hybrid DFT (HSE06) gives CdI2-type GeI2 [P-3m1] (+1.5% biaxial strain in the (0001) plane, other dimensions held) a calculated band gap of 2.57 eV. In experiments on unstrained GeI2 (P-3m1), the band gap is 2.59 eV (optical measurement).
hybrid DFT (HSE06) gives Ir2NiAgAl4 [Cmmm] a calculated band gap of 0.00 eV.
hybrid DFT (HSE06) gives ZnC4H4S4 [C2] a calculated band gap of 3.28 eV.
SG4 predicts that LaGaSi [C2/m] has a calculated band gap of 0.00 eV.